First-principles data

TlV3O8 in P2_1/m was studied in DFT-HSE06, where its calculated VBM–CBM gap equals 2.86 eV.
Within DFT-HSE06, rock-salt PbTe in Fm-3m is found to have a calculated VBM–CBM gap of 1.15 eV. Measurements on it find a band gap of 0.3 eV (rock-salt).
Within DFT-HSE06, LaCo4Sn3Sb9 in P1 is found to have a calculated VBM–CBM gap of 0.14 eV.
Within DD-RSH-CAM with spin-orbit coupling, BaGeSi in P2_1/m is found to have a calculated VBM–CBM gap of 1.12 eV.
K2Zn2As2Br in I4/mmm was studied in DFT-r2SCAN, where its calculated VBM–CBM gap equals 0.00 eV.
Within DFT-HSE06, PdAs2 in C2/c is found to have a calculated VBM–CBM gap of 0.78 eV.
Within r2SCAN+rVV10, Pb7Sb2F20 in C2/m is found to have a calculated VBM–CBM gap of 4.94 eV.
LuAu3Ga2O6 in P6_3/mcm was studied in DFT-HSE06, where its calculated VBM–CBM gap equals 1.76 eV.
Within DFT-HSE06, B4O3N2 in P1 is found to have a calculated VBM–CBM gap of 6.17 eV.
Within an optimally tuned hybrid with spin-orbit coupling, Ga2Al5P5S3 in Pmc21 is found to have a calculated VBM–CBM gap of 3.33 eV.
Sc2ZnGa3Al9Si in Pmmm was studied in DFT-r2SCAN, where its calculated VBM–CBM gap equals 0.00 eV.
OsGeSi in P4mm was studied in DFT-PBEsol, where its calculated VBM–CBM gap equals 0.00 eV.
Cs4LiSn8TeI3Cl16 in P1 was studied in HSEsol, where its calculated VBM–CBM gap equals 2.88 eV.
Within DFT-HSE06, ordered Ge0.25Si0.75S2 in P-4 is found to have a calculated VBM–CBM gap of 3.78 eV.
Mo10Re3Al in P4/mmm was studied in DFT-r2SCAN, where its calculated VBM–CBM gap equals 0.00 eV.
InAs in Pnnm was studied in r2SCAN+rVV10, where its calculated VBM–CBM gap equals 0.49 eV. Experimentally, InAs (cubic, F-43m) has a band gap of 0.36 eV (300 K).
Within DFT-HSE06, Y4Al4O11 in P1 is found to have a calculated VBM–CBM gap of 2.77 eV.
Within DFT-r2SCAN, Ba13La2Ti16O48 in R3m is found to have a calculated VBM–CBM gap of 2.75 eV.
BaWO3F2 in Pmn2_1 was studied in DFT-HSE06, where its calculated VBM–CBM gap equals 5.53 eV.
Within DFT-HSE06, P4S6 in F-43m is found to have a calculated VBM–CBM gap of 2.72 eV.
Zn2PdO3 in Immm was studied in r2SCAN+rVV10, where its calculated VBM–CBM gap equals 0.00 eV.
Within DFT-HSE06, Si7P8 in C2/m is found to have a calculated VBM–CBM gap of 0.86 eV.
Within r2SCAN+rVV10, BeGeB22As24 in P-42m is found to have a calculated VBM–CBM gap of 0.75 eV.
ZnGaBO4 in R3 was studied in DFT-HSE06, where its calculated VBM–CBM gap equals 5.06 eV.
fcc Cd was studied in DFT-r2SCAN, where its calculated VBM–CBM gap equals 0.00 eV. As measured, Cd (P63/mmc) has a band gap of 0 eV (a metal, no gap).
Li2SiS3 in Cmc2_1 was studied in DFT-HSE06, where its calculated VBM–CBM gap equals 4.13 eV.
RbCd7Tl3In3Sb13 in R3m was studied in DFT-HSE06, where its calculated VBM–CBM gap equals 0.76 eV.
Within G0W0 with spin-orbit coupling, calcite LuBO3 in R-3c is found to have a calculated VBM–CBM gap of 7.93 eV.
MgBe4Se5 in I-4 was studied in DD-r2SCANH with spin-orbit coupling, where its calculated VBM–CBM gap equals 4.11 eV.
Within DFT-HSE06, Al2OSe2 in P-3m1 is found to have a calculated VBM–CBM gap of 4.46 eV.
Within DFT-r2SCAN, K2BeGeS4 in C2 is found to have a calculated VBM–CBM gap of 3.12 eV.
Within r2SCAN+rVV10, Ti3Nb9AlSb3 in R3 is found to have a calculated VBM–CBM gap of 0.00 eV.